crystal	space group	system	functional	result	experimental value
WO₂	Pa3̄, #205	at the lattice parameters of SnO₂	DFT-PBEsol	⟨dNN⟩ 2.091 Å; average distance from the W site to its 6 nearest neighbors 2.091 Å	-
In₂GaAlSb₄	P4̄m2, #115	uniaxial strain ∥ [001]: +3%, transverse dimensions constant	DFT-PBEsol	computed electronic band gap 0.0 eV	-
Cr2Mn2C	P4/mmm	-	PET-OMat-S (machine-learned potential)	formation energy 0.1 eV atom⁻¹	-
ScAl₂N₃	Cm, #8	+2.4% uniaxial deformation along [100]	SevenNet-0 (machine-learned potential)	strain energy Es 3.799 meV per atom; σ (uniaxial, tension positive) 4.296 GPa	-
MnFe	P4/mmm	-4.5% biaxial strain in the (100) plane	MEAM (force field)	average volume per atom 12 Å³/atom	-
ordered VSe₀.₅S₀.₅	P6̄m2, #187	-	PET-MAD-S 1.6 (machine-learned potential)	B0 137 GPa	-
InGa₂P₂As	Imm2, #44	-	PET-MAD-S 1.6 (machine-learned potential)	average volume per atom 23 Å³/atom	-
Al₂NP	P3m1, #156	-	DFT (LDA)	lowest zone-center optical phonon frequency (negative if imaginary) 148.8 1/cm	-
ordered Sn₀.₁Si₀.₄Ge₀.₅	R3m, #160	(112̄0)-plane biaxial strain: -2%	DFT-PBE	average volume per atom 23 Å³/atom	-
wurtzite SiC	-	+2.4% uniaxial deformation along [11̄00]	HSE06@PBE	computed electronic band gap 3.2 eV	unstrained SiC (2H, P63mc): band gap 3.3 eV (298 K, indirect, approximate)
ZnSn₃O₄	P4mm, #99	-	PBE+D3(BJ)	formation energy -1.3 eV atom⁻¹	-
InGa₅Al₂As₈	Cm, #8	-	DFT-PBEsol	formation energy -0.3 eV atom⁻¹	-
TiFeTe₄	P2/m, #10	(100)-plane biaxial strain: -1%	rVV10	D(E) averaged from about 0.4 eV below to about 0.4 eV above EF 0.771 states/eV per atom; maximum site-projected spin moment 1.586 μ_B; strain energy Es 1.231 meV per atom; average in-plane stress (tensile positive) -0.706 GPa	-
Hf2Ni2Sn	P4/mbm	+0.5% uniaxial strain along [001]	DFT-PBE	average strain perpendicular to the loading direction -0.170 %	-
NaCu₂	Fd3̄m, #227	-	DFT-r2SCAN	average volume per atom 15 Å³/atom	-
YInB₂N₄	Cm, #8	-	MACE-MPA-0 (machine-learned potential)	lowest zone-center optical phonon frequency (negative if imaginary) 60.77 1/cm	-
Mg₂Cd₂Se₃Te	P3m1, #156	(0001)-plane biaxial strain: +2.4%	DFT-PBE	length of lattice vector a 4.511 Å; cell length c 14.02 Å; ρ_calc 4.287 g cm⁻³; ⟨dNN⟩ 2.661 Å; shortest Te–neighbor distance in the first coordination shell 2.786 Å; longest Te bond length in the first coordination shell 2.872 Å	-
Sn₂Mo₂SSe₇	P3m1, #156	+1.6% biaxial strain in (112̄0), no Poisson relaxation	DFT (LDA)	D(E) averaged from about 0.4 eV below to about 0.4 eV above EF 0.380 states/eV per atom	-
WS₂	P6₃/mmc, #194	+2.4% biaxial strain in (0001), no Poisson relaxation	PBE0@PBE	computed electronic band gap 2.0 eV	unstrained WS2 (2H, P63/mmc): band gap 1.35 eV
SnSSe	-	ultrathin sheet, both in-plane lattice constants changed by -1.6%	DFT-PBE	electron effective mass m* 0.34 m0	-
alpha-Co	P6₃/mmc, #194	-	DFT-PBEsol	lowest zone-center optical phonon frequency (negative if imaginary) 163.9 1/cm	-
Al₅GaAs₄Sb₂	P1, #1	-	DFT-PBE	hole effective mass (harmonic mean over directions) 0.174 m0	-
Mg₂SnGeO₆	R3, #146	-	GW (G₀W₀@PBE)	computed direct band gap 5.499 eV	-
LaCu2	P6/mmm	-	DFT-PBEsol	length of lattice vector a 4.273 Å; cell length c 3.746 Å; ρ_calc 7.455 g cm⁻³; ⟨dNN⟩ 2.677 Å; shortest Cu–neighbor distance in the first coordination shell 2.467 Å; longest Cu bond length in the first coordination shell 2.467 Å	a = 4.346, c = 3.82 Å (300 K, powder X-ray diffraction)
ordered Sn₀.₅Si₀.₅C	P4̄m2, #115	+1.6% uniaxial deformation along [100]	DFT-PBE	average volume per atom 13 Å³/atom	-
MoCo₂B₄	Immm, #71	-	DFT-PBE	formation energy -0.4 eV atom⁻¹	-
ZrTiN₂Cl₂	Pmm2, #25	-	PET-OMAD-S+D3(BJ) (machine-learned potential)	B0 53 GPa	-
LaHg5	P6/mmm	-	DFT-PBEsol	formation energy -0.2 eV atom⁻¹	-
K2PdCl4	P4/mmm	-0.75% biaxial strain in the (001) plane	DFT-r2SCAN	lowest zone-center optical phonon frequency (negative if imaginary) 89.97 1/cm	-
GeTa2C2Sn	P3m1	-	DFT-PBEsol	D(E) averaged from about 0.2 eV below to about 0.2 eV above EF 0.524 states/eV per atom	-
FeNiB₂	Imma, #74	(001)-plane biaxial strain: +4.5%	DFT-PBE	net magnetization 0.2 μ_B/atom	-
Hf₃W₃Al₂C₄	P3m1, #156	-	vdW-DF-cx	average volume per atom 13 Å³/atom	-